DFT results

GeSi5N8 [I-4, No. 82], Ga-for-Si substitution (site 1 of 2), 1/10 substitution by PBE+D3(BJ) → calculated maximum gap around the Fermi energy 3.664 eV, calculated E_LUMO − E_HOMO 0.000 eV
GaAl3N4 [Pm-3m, No. 221], neutral O interstitial, 32-atom supercell by LAK → calculated maximum gap around the Fermi energy 2.940 eV, calculated E_LUMO − E_HOMO 2.940 eV; vs experiment: Al0.75Ga0.25N (alloy, wurtzite, P63mc): band gap = 5.25 eV (film, 300 K, deep-UV photoluminescence)